{"formula": "Rh4Pd3", "sg": "R-3m", "xc": "DFT (PBEsol)", "formation energy [eV per atom]": 0.04}
{"formula": "GaHfTe", "sg": "P4/nmm", "xc": "DFT (PBEsol)", "formation energy [eV per atom]": -0.62}
{"formula": "rhenium trichloride (ReCl3)", "sg": "P21/m", "xc": "r2SCAN+rVV10", "formation energy [eV per atom]": -0.91, "measured": "ReCl3 (R-3m): formation enthalpy -0.684 eV/atom (298 K)"}
{"formula": "ScWC2", "sg": "I41/amd", "xc": "r2SCAN meta-GGA", "formation energy [eV per atom]": -0.44}
{"formula": "silicon nitride (Si3N4)", "sg": "C2/m", "xc": "r2SCAN meta-GGA", "formation energy [eV per atom]": -1.15, "measured": "Si3N4 (P63): formation enthalpy -828 kJ/mol (powder, 298.15 K, fluorine combustion calorimetry)"}
{"formula": "TaWTcC2N", "sg": "P3m1", "xc": "r2SCAN meta-GGA", "formation energy [eV per atom]": -0.39}
{"formula": "Na6O2Te", "sg": "Pbam", "xc": "HSE06 hybrid DFT", "formation energy [eV per atom]": -1.12}
{"formula": "strontium indate (SrIn2O4)", "sg": "Pnma", "xc": "r2SCANh", "formation energy [eV per atom]": -2.24}
{"formula": "Cd4Al6O13", "sg": "I-43m", "xc": "r2SCAN meta-GGA", "formation energy [eV per atom]": -2.56}
{"formula": "Hf9Hg5C8", "sg": "C2/m", "xc": "r2SCAN meta-GGA", "formation energy [eV per atom]": -0.82}
{"formula": "SrCaO2", "sg": "R-3m", "xc": "r2SCAN meta-GGA", "formation energy [eV per atom]": -3.07}
{"formula": "Zr8C5O4", "sg": "P21/m", "xc": "r2SCAN meta-GGA", "formation energy [eV per atom]": -1.92}
{"formula": "La3Si", "sg": "Cmcm", "xc": "r2SCAN meta-GGA", "formation energy [eV per atom]": -0.36}
{"formula": "TbLuBr3", "sg": "C2/m", "xc": "r2SCAN+rVV10", "formation energy [eV per atom]": -1.69}
{"formula": "KAu4In6", "sg": "P-6m2", "xc": "r2SCAN meta-GGA", "formation energy [eV per atom]": -0.34}
{"formula": "TiVC", "sg": "R-3m", "xc": "r2SCAN meta-GGA", "formation energy [eV per atom]": -0.60}
{"formula": "Pd5Sn", "sg": "Cmmm", "xc": "r2SCAN meta-GGA", "formation energy [eV per atom]": -0.35}
{"formula": "ZnBe3Se3S", "sg": "Pmn21", "xc": "r2SCAN meta-GGA", "formation energy [eV per atom]": -0.95}
{"formula": "K2MgTe2", "sg": "Ibam", "xc": "r2SCAN meta-GGA", "formation energy [eV per atom]": -1.25}
{"formula": "Hf12O23", "sg": "Cm", "case": "no spin", "xc": "r2SCAN meta-GGA", "formation energy [eV per atom]": -3.68}
{"formula": "Ag23Hg(AsO4)7(SO4)", "sg": "C2", "xc": "r2SCAN meta-GGA", "formation energy [eV per atom]": -0.75}
{"formula": "Zn3In2Ge3Te9", "sg": "P3m1", "xc": "r2SCAN+rVV10", "formation energy [eV per atom]": -0.25}
{"formula": "Lu8Si8O27", "sg": "P1", "xc": "r2SCAN meta-GGA", "formation energy [eV per atom]": -3.40}
{"formula": "nickel metavanadate (NiV2O6)", "sg": "C2/m", "xc": "r2SCAN meta-GGA", "formation energy [eV per atom]": -2.23}